Compound & Symmetry & Case & Theory & Remark & Enthalpy of formation [eV atom⁻¹] & measured \\
\hline
Mg3Zn2O5 & Immm & - & GGA-PBE & - & -2.12 & - \\
2H-SiGe & - & - & optB88-vdW & doubtful: it includes the strain energy of another functional's geometry & 0.05 & - \\
TiWO5 & Pmn21 & - & r²SCAN & doubtful: it includes the strain energy of another functional's geometry & -2.64 & - \\
TaW3Ge4Si4 & Cm & - & MACE-MPA-0 (machine-learned potential) & - & -0.17 & - \\
InGaAl2O6 & Cm & - & GGA-PBE & doubtful: it includes the strain energy of another functional's geometry & -2.19 & - \\
In2Ga6Te3Se5 & P3m1 & - & PET-OMat-S+D3(BJ) (machine-learned potential) & - & -0.43 & - \\
Ge4Te3Se & R3m & - & optB88-vdW & - & -0.17 & - \\
ZrGeSi4N8 & Pm & - & vdW-DF-C09 & doubtful: it includes the strain energy of another functional's geometry & -1.12 & - \\
PtCuAl4 & R-3m & - & GGA-PBEsol & - & -0.52 & - \\
Cd3S2Te & C2/m & - & PET-MAD-S 1.6 (machine-learned potential) & - & -0.60 & - \\
beta-MoSi2 & P6222 & - & vdW-DF-C09 & doubtful: it includes the strain energy of another functional's geometry & -0.52 & MoSi2 (I4/mmm): formation enthalpy -130 kJ/mol \\
MoPt2-type VPt2 & - & - & rev-vdW-DF2 & - & -0.57 & formation enthalpy -111.6 kJ/mol (direct synthesis calorimetry at 1473 K) \\
Nb3SnS8 & - & two-dimensional structure & PET-OMat-S (machine-learned potential) & - & -0.78 & - \\
WTeMoO9 & P3m1 & - & r²SCAN & doubtful: it includes the strain energy of another functional's geometry & -1.75 & - \\
tetragonal rutile vanadium dioxide & - & - & GGA-PBEsol & - & -2.37 & formation enthalpy -713 kJ/mol (tetragonal) \\
MgZn5S3Te3 & P31m & - & vdW-DF-C09 & - & -0.63 & - \\